{"compound": "S (elemental sulfur)", "space_group": "C2/c", "method": "r²SCAN", "calculated smallest direct gap [eV]": 2.539}
{"compound": "Ga2 N1 P1", "space_group": "Pmc21", "method": "DD-r²SCANH", "calculated smallest direct gap [eV]": 1.236}
{"compound": "C8H5ClN4", "space_group": "P-1", "system": "+1% isotropic strain within the (001) plane", "method": "HSE06+D3(BJ)", "calculated smallest direct gap [eV]": 3.999}
{"compound": "Ca3 Cd2 Cu2 P4", "space_group": "P-3m1", "method": "GW (G0W0 from r²SCAN)", "calculated smallest direct gap [eV]": 1.345}
{"compound": "Bi1 In2 Te4 Y1", "space_group": "P2/m", "method": "HSE06", "remark": "doubtful: the gap is so narrow that the bands may be crossed or inverted", "calculated smallest direct gap [eV]": 0.835}
{"compound": "beta-platinic oxide", "space_group": "Pnnm", "method": "HSE06", "calculated smallest direct gap [eV]": 2.298}
{"compound": "F3 Ge1 H1", "space_group": "P63", "system": "at 8 GPa", "method": "r²SCAN+rVV10", "calculated smallest direct gap [eV]": 7.490}
{"compound": "Cd4 Hg1 Te6 Zn1", "space_group": "P3m1", "system": "+3% axial strain in the [0001] direction", "method": "HSE06", "calculated smallest direct gap [eV]": 0.947, "energy relative to the unstrained cell [meV/atom]": 5.549, "uniaxial stress, positive in tension [GPa]": 1.804}
{"compound": "Ac1 Ba2 Cl2 La1 O4", "space_group": "Amm2", "method": "r²SCAN+rVV10", "calculated smallest direct gap [eV]": 3.693}
{"compound": "C4H6AuF6N2P", "space_group": "Pa-3", "system": "+1% axial strain in the [110] direction", "method": "HISS+SOC", "remark": "doubtful: the cells may differ in a second way, such as a distortion that only some of them made, so their differences needn't come from the stated change", "calculated smallest direct gap [eV]": 6.047}
{"compound": "chalcopyrite copper aluminium disulphide", "system": "-1% isotropic strain within the (110) plane", "method": "r²SCAN", "calculated smallest direct gap [eV]": 2.225, "experiment": "unstrained CuAlS2 (I-42d): band gap 3.49 eV (300 K, optical)"}
{"compound": "Hg1 Mg4 Te5", "space_group": "R-3m", "method": "TASK", "remark": "doubtful: the gap is so narrow that the bands may be crossed or inverted", "calculated smallest direct gap [eV]": 0.590}
{"compound": "Ba2AgSbO6", "space_group": "I4/m", "system": "-1.2% uniaxial strain along [001]", "method": "HSE06", "remark": "doubtful: the k-points may have missed a band edge, or a crossing of bands", "calculated smallest direct gap [eV]": 2.191}
{"compound": "Ge1 O4 W1", "space_group": "Pnna", "system": "+2% isotropic strain within the (001) plane", "method": "HSE06", "calculated smallest direct gap [eV]": 2.186}
{"compound": "Bi3 O16 Sb1 V4", "space_group": "P2", "system": "+0.8% isotropic strain within the (100) plane", "method": "r²SCAN", "calculated smallest direct gap [eV]": 2.172}
{"compound": "Hg2 S6 Se1 Te1 Zn6", "space_group": "Imm2", "system": "+1.6% isotropic strain within the (001) plane", "method": "HSE06", "calculated smallest direct gap [eV]": 1.653, "hole mass (harmonic mean over directions) [m_e]": 0.339, "energy relative to the unstrained cell [meV/atom]": 2.506, "mean in-plane stress, positive in tension [GPa]": 1.140}
{"compound": "MgMoN2", "space_group": "P63/mmc", "system": "+1% uniaxial strain along [11-20], other dimensions held", "method": "PBEsol0", "calculated smallest direct gap [eV]": 3.095}
{"compound": "paraelectric lithium metatantalate", "method": "HSE06", "calculated smallest direct gap [eV]": 4.814, "experiment": "LiTaO3 (R3c): smallest direct gap 4.9 eV (298 K)"}
{"compound": "C10H10AuN2S8", "space_group": "P-1", "method": "B3PW91", "calculated smallest direct gap [eV]": 0.804}
{"compound": "C1 O1 Te1", "space_group": "R3m", "system": "+2% axial strain in the [11-20] direction", "method": "SCAN0", "calculated smallest direct gap [eV]": 5.019}
{"compound": "C20H16Br2", "space_group": "P-1", "system": "-1.5% biaxial strain in the (001) plane", "method": "r²SCAN+rVV10", "calculated smallest direct gap [eV]": 3.371}
{"compound": "Y2Se3 (diyttrium triselenide)", "space_group": "P-3m1", "system": "[1-100], [0001] shear strain component = +0.75%", "method": "HSE06", "calculated smallest direct gap [eV]": 2.311, "hole mass (harmonic mean over directions) [m_e]": 0.288, "median energy of the optical transitions [eV]": 5.218}
{"compound": "β-tellurium(IV) oxide", "system": "+1.6% axial strain in the [001] direction", "method": "HSE06+D3", "calculated smallest direct gap [eV]": 3.470, "experiment": "unstrained TeO2 (Pbca): optical gap 3.7 eV (optical absorption)"}
{"compound": "antiperovskite Li3SeH", "method": "LDA", "calculated smallest direct gap [eV]": 4.113}